DFT results

Formula & Symmetry & Case & Functional & Remark & Result & observed \\
\hline
orthorhombic CaCl$_{2}$ & Pnnm, #58 & +2% biaxial strain in the (100) plane & PBEsol & - & theoretical band-gap energy 5.4 eV & unstrained CaCl2 (Pnnm): band gap 10.5 eV (single crystal, XPS and quantum yield) \\
MnV & Pm-3m, #221 & - & PBEsol & - & DOS within ~0.2 eV of E$_{F}$ 0.368 states/eV per atom; mean Fermi velocity ⟨v$_{F}$⟩ 5.078 10⁵ m/s; modulus of rigidity (Hill average) 130.2 GPa; Hill Young's modulus E$_{H}$ 335.5 GPa; elastic stiffness constant C$_{11}$ 525.3 GPa; elastic stiffness constant C$_{12}$ 132.9 GPa & - \\
Al$_{3}$B$_{5}$As$_{8}$ & Pm, #6 & - & PBE+D3(BJ) & - & theoretical density 4.451 g/cm3; mean nearest-neighbor separation 2.111 angstrom; lattice constant a 6.003 angstrom; cell parameter along the b axis 3.411 angstrom; c lattice constant 13.56 angstrom; β (conventional cell) 99.38 degrees & - \\
V$_{5}$Fe$_{4}$Zn$_{3}$O$_{16}$ & P-4m2, #115 & - & PBE+U & - & lattice constant a 6.079 angstrom; c lattice constant 8.532 angstrom & - \\
PbCdSe$_{2}$ & P3m1, #156 & - & HSE06@PBE & - & theoretical band-gap energy 1.5 eV & - \\
ThCr2Si2-type BaRu$_{2}$As$_{2}$ & I4/mmm, #139 & - & PBE & - & DOS within ~0.2 eV of E$_{F}$ 0.364 states/eV per atom; direction-averaged ω$_{p}$ 2.865 eV; intraband plasma energy for polarisation parallel to the basal plane 3.094 eV; intraband plasma frequency ω$_{p}$ (E ∥ c) 2.342 eV; orientation-averaged ρλ product 27.40 10⁻¹⁶ Ω m²; basal-plane resistivity scaling figure of merit (ρ$_{0λ}$) 24.66 10⁻¹⁶ Ω m² & - \\
cinnabar-type HgSe & P3$_{2}$21, #154 & - & HSE06 & - & theoretical direct gap E$_{g}$,dir 1.240 eV & HgSe (F-43m): band gap 0.0 eV (zero-gap material) \\
SnSe$_{2}$ & P6$_{3}$/mmc, #194 & - & PBE+D3(BJ) & - & atomic volume 24 Å³/atom & SnSe2 (P-3m1): volume 25.74 Å³/atom (diffraction) \\
Sn3Ge & C2/m & - & SevenNet-0 (machine-learned potential) & doubtful: it relaxed to a cell whose proportions differ from the given one's by over 8% & formation energy per atom 0.1 eV/atom & - \\
WMoN2 & Pmm2 & +2% uniaxial strain along [100], other dimensions held & r2SCAN & - & mean nearest-neighbor separation 2.180 angstrom; shortest N–neighbor distance in the first coordination shell 2.154 angstrom; d$_{max}$ from N to its first coordination shell 2.237 angstrom & - \\
B$_{2}$NP & P-6m2, #187 & at 2 GPa & GLLB-SC & - & effective mass of electrons 0.10 m_e & - \\
ZrTiWSi$_{6}$ & P2, #3 & +1.5% biaxial strain in the (001) plane & PBEsol & - & atomic volume 15 Å³/atom & - \\
MoSSe & P-6m2, #187 & - & PBE+D3(BJ) & - & lattice constant a 3.210 angstrom; c lattice constant 12.40 angstrom; theoretical density 6.211 g/cm3; mean nearest-neighbor separation 2.464 angstrom; shortest Se–neighbor distance in the first coordination shell 2.515 angstrom; d$_{max}$ from Se to its first coordination shell 2.515 angstrom & - \\
RuCo$_{3}$NiSi$_{10}$ & Imm2, #44 & - & MACE-MPA-0 (machine-learned potential) & - & atomic volume 13 Å³/atom & - \\
ordered Al$_{0.5}$InGa$_{0.5}$O$_{3}$ & R3, #146 & - & PBE & - & theoretical density 6.254 g/cm3; mean nearest-neighbor separation 1.995 angstrom; lattice constant a 5.282 angstrom; c lattice constant 13.92 angstrom; ⟨d⟩ from the Al site to its 6 NNs 1.968 angstrom & - \\
AlNO$_{4}$ & P3$_{1}$21, #152 & - & PBEsol & - & formation energy per atom -1.1 eV/atom & - \\
ZrOS & P2$_{1}$3, #198 & - & PBEsol & - & Poisson's ratio ν$_{H}$ in the Hill approximation 0.332; polycrystalline longitudinal sound velocity 6.550 km/s; v$_{t}$ (polycrystal) 3.288 km/s; Θ$_{D}$ (elastic) 442.6 K & - \\
skutterudite EuRu$_{4}$Sb$_{12}$ & - & - & PBE+U & - & atomic volume 24 Å³/atom & - \\
zinc-blende PbS & - & - & PBEsol & doubtful: the cell is unstable against strain in DFT & elastic stiffness constant C$_{11}$ 40.65 GPa; elastic stiffness constant C$_{12}$ 38.44 GPa; elastic stiffness constant C$_{44}$ -8.16 GPa & - \\
TiMoSe$_{2}$S$_{2}$ & P-6m2, #187 & - & PET-MAD-S 1.6 (machine-learned potential) & doubtful: it includes the strain energy of another functional's geometry & formation energy per atom -1.0 eV/atom & - \\
delafossite CuAlO$_{2}$ & R-3m, #166 & - & SevenNet-l3i5 (machine-learned potential) & - & atomic volume 10 Å³/atom & volume 10.04 Å³/atom (diffraction) \\
ordered In$_{0.5}$Ga$_{0.5}$S & - & ultrathin sheet, on the lattice of InGaSe2 & HSE06 & doubtful & E$_{vac}$ − E$_{VBM}$ 6.7 eV & - \\
tetragonal CrB & - & +2.25% shear strain between [110] and [001] & SCAN & - & DOS within ~0.2 eV of E$_{F}$ 0.496 states/eV per atom & - \\
Zn2NCl & P-4m2 & - & PBEsol & doubtful: the gap is so narrow that the bands may be inverted & directional harmonic mean hole mass ⟨1/m$_{h}$*⟩⁻¹ 1.429 m_e & - \\
trigonal Mg$_{3}$Bi$_{2}$ & - & - & PBEsol & - & formation energy per atom -0.2 eV/atom & formation enthalpy -36.5 kcal/mol \\
Pd$_{6}$GeSi$_{2}$ & P-6, #174 & +2% uniaxial strain along [0001], other dimensions held & r2SCAN & doubtful: the k-mesh, or the interpolation on it, may be too coarse & DOS within ~0.2 eV of E$_{F}$ 0.211 states/eV per atom & - \\
LaRu$_{3}$Sn$_{2}$ & P6/mmm, #191 & - & PBE & - & atomic volume 20 Å³/atom & - \\
L10 FePt & P4/mmm & +0.5% biaxial strain in the (001) plane & SevenNet-0 (machine-learned potential) & without LO-TO splitting & highest phonon wavenumber at q = 0 (without LO–TO splitting) 141 cm-1 & - \\
BAl$_{3}$N$_{4}$ & P-43m, #215 & - & LDA & - & formation energy per atom -1.5 eV/atom & - \\
ZrSn2PtSe8 & C2/m & +3% shear strain between [001] and [010] & PBE0 & - & theoretical band-gap energy 1.4 eV & - \\
Hf$_{2}$Nb$_{2}$TiC$_{5}$ & I4mm, #107 & - & LDA (VWN) & - & theoretical band-gap energy 0.0 eV & - \\
anatase TiO2 & I41/amd & -3% biaxial strain in the (110) plane, other dimensions held & PET-OMat-S (machine-learned potential) & - & strain energy 26.44 meV atom⁻¹; mean in-plane normal stress in the tension-positive convention -12.79 GPa & - \\